DFT results

1. Ru<sub>2</sub>Al<sub>3</sub> intermetallic in I4/mmm, #139: PBE Drude plasma energy (mean over directions) 4.204 eV, Drude plasma energy (in the basal plane) 4.734 eV, Drude plasma energy (along c) 2.862 eV, resistivity times mean free path, ρλ (mean over directions) 17.11 10⁻¹⁶ Ω m², resistivity times mean free path, ρλ (in the basal plane) 13.85 10⁻¹⁶ Ω m², resistivity times mean free path, ρλ (along c) 32.35 10⁻¹⁶ Ω m²
2. La<sub>3</sub>NaAu<sub>2</sub>O<sub>6</sub> (lanthanum sodium gold oxide) in C2/m, #12: MACE-MPA-0 (machine-learned potential) volume 20 Å³/atom
3. HfZrO<sub>4</sub> (HZO) in Cmmm, #65: LDA (VWN) (remark: doubtful: it includes the strain energy of another functional's geometry) energy relative to the P21/c structure 0.61 meV/atom
4. PSbO4 in Cmmm: SevenNet-0 (machine-learned potential) (remark: without LO-TO splitting) highest zone-center phonon 776 cm-1 [experimental value: PSbO4 (monoclinic layered, P21/m): highest zone-centre phonon = 1053 cm⁻¹ (powder, 300 K, Raman scattering)]
5. In6As5N in P31m, -1.2% biaxial strain in the (0001) plane: LDA volume 25 Å³/atom
6. Ta2SbVO10 in Pm, at 20 GPa: PBE theoretical band gap 1.0 eV
7. SrBi<sub>2</sub>O<sub>6</sub> (strontium bismuth oxide) in P-31m, #162, +3% [0001] uniaxial strain, lateral dimensions fixed: BLYP lowest optical phonon at the zone centre (negative if imaginary) 71.91 cm⁻¹
8. hexagonal close-packed silver, -1.2% (10-10) biaxial strain: EAM (force field) lowest optical phonon at the zone centre (negative if imaginary) 80.13 cm⁻¹
9. L10-ordered iron platinum, +1% (001) biaxial strain: LDA lowest optical phonon at the zone centre (negative if imaginary) 169.3 cm⁻¹
10. ZrSi<sub>2</sub>N<sub>4</sub> in P2<sub>1</sub>/m, #11, constrained to the GeSi<sub>2</sub>N<sub>4</sub> lattice: PBEsol electron effective mass 1.02 m_e
11. YCd<sub>4</sub>SbO<sub>4</sub> in P4/mmm, #123: PET-OMat-S (machine-learned potential) shear modulus (Hill average) 27.63 GPa, Young's modulus (Hill average) 73.88 GPa, elastic constant C11 117.7 GPa, elastic constant C12 78.96 GPa, elastic constant C13 49.04 GPa, elastic constant C33 100.6 GPa
12. HfNb<sub>2</sub>TiSi<sub>4</sub> (hafnium niobium titanium silicide) in Pmmm, #47, 10 GPa: LDA volume 14 Å³/atom
13. ZrTaSi<sub>2</sub> (zirconium tantalum silicide) in Pmmm, #47: WC theoretical band gap 0.0 eV
14. TiO2 in P3121, +1% biaxial strain in the (0001) plane: Buckingham (force field) energy relative to the unstrained cell 0.478 meV/atom, mean in-plane stress, positive in tension 0.352 GPa
15. InGaSe<sub>2</sub> (indium gallium selenide), 2D sheet, biaxially strained in plane by -1.5%: HSE06 (remark: doubtful) electron affinity 4.0 eV
16. MgPtAgGa in F-43m, at 8 GPa: PET-OMAD-S (machine-learned potential) volume 15 Å³/atom
17. pyrochlore-type lanthanum zirconate, -3% [110] uniaxial strain, lateral dimensions fixed: PET-MAD-S 1.6 (machine-learned potential) energy relative to the unstrained cell 11.93 meV/atom, uniaxial stress, positive in tension -9.155 GPa
18. Sn<sub>3</sub>S<sub>5</sub>Se in P3m1, #156, 0.5 GPa: r2SCAN+rVV10 hole mass (harmonic mean over directions) 0.563 m_e
19. Co<sub>7</sub>Ge<sub>2</sub>Si<sub>2</sub> in P3m1, #156: PET-OMat-S (machine-learned potential) volume 12 Å³/atom
20. SnSi<sub>4</sub>C<sub>5</sub> in I-4m2, #119, +0.75% (100) biaxial strain: LDA theoretical smallest direct gap 1.124 eV
21. cubic tungsten trioxide: PBEsol lattice constant a 3.801 Å, density 7.009 g/cm³, mean distance to the nearest neighbour 1.901 Å, shortest distance from W to its first shell of neighbours 1.901 Å, longest distance from W to its first shell of neighbours 1.901 Å [experimental value: a = 3.772 Å (powder); WO3 (P21/c): density = 7.16 g/cm³ (specific gravity)]
22. HgZnTe<sub>2</sub> (mercury zinc telluride) in P3m1, #156: PBEsol formation energy -0.2 eV/atom
23. Nd<sub>2</sub>ZnO<sub>4</sub> (neodymium zinc oxide) in I4/mmm, #139: SevenNet-0 (machine-learned potential) lowest optical phonon at the zone centre (negative if imaginary) -130.5 cm⁻¹
24. CaH<sub>12</sub>O<sub>6</sub>I<sub>2</sub> in P321, #150, constrained to the CaH<sub>12</sub>O<sub>6</sub>Br<sub>2</sub> lattice: PBEsol mean distance to the nearest neighbour 1.197 Å, mean distance from the I site to its 6 nearest neighbours 2.405 Å
25. PbSnAs2 in R3m: PBEsol+D3(BJ) (remark: doubtful: it includes the strain energy of another functional's geometry) formation energy 0.2 eV/atom
26. marcasite-type ruthenium ditelluride in Pnnm, #58, +2.4% [100] uniaxial strain: TPSS energy relative to the unstrained cell 5.201 meV/atom, uniaxial stress, positive in tension 3.004 GPa
27. GeSiO4 in Cmmm, on the lattice of TiSiO4: LDA theoretical smallest direct gap 2.100 eV
28. Hf4Sn3Ge in P-43m: MACE-MPA-0 (machine-learned potential) (remark: without LO-TO splitting) highest zone-center phonon 203 cm-1
29. BiSbSe<sub>3</sub> in Pnma, #62: PBEsol+D3(BJ)-ATM (remark: doubtful: it includes the strain energy of another functional's geometry) formation energy -0.3 eV/atom
30. CoTi intermetallic in Pm-3m, #221: SCAN (remark: not the ground state) volume 13 Å³/atom
31. Tl<sub>2</sub>Ge<sub>2</sub>Br<sub>3</sub>I<sub>3</sub> in Cm, #8: LAK (remark: doubtful: it includes the strain energy of another functional's geometry) formation energy -0.7 eV/atom
32. Sr<sub>2</sub>ZrCN<sub>4</sub> in C2/m, #12: r²SCAN theoretical band gap 0.0 eV